First-principles data

L21 Zn2AgAu
functional: PBEsol
mean atomic volume: 15.2 A^3/atom
experimental value: volume 15.60 Å³/atom (diffraction)